First-principles data

LaSn₂ [P6/mmm, no. 191]
functional: PBE
volume per atom: 30.7 Å³ per atom

Sr₂MnUO₆ [Fm3̄m, no. 225]
functional: r2SCAN+U
volume per atom: 14.5 Å³ per atom

LuBeSn [P63/mmc]
functional: r2SCAN
volume per atom: 19.9 Å³ per atom

ThPO₃F₃ [Pc, no. 7]
functional: r2SCAN
volume per atom: 15.4 Å³ per atom

RbNaTl2Te4 [I422]
functional: r2SCAN+rVV10
volume per atom: 34.2 Å³ per atom

TlICl₄ [P1̄, no. 2]
functional: r2SCAN
volume per atom: 40.2 Å³ per atom

CaTiN₂ [P2₁/c, no. 14]
functional: PBE
volume per atom: 15.7 Å³ per atom
expt.: CaTiN2 (Pmmn): volume 13.41 Å³/atom (293 K, diffraction)

RbGaCrF4 [Cm]
functional: r2SCAN+U
volume per atom: 18.7 Å³ per atom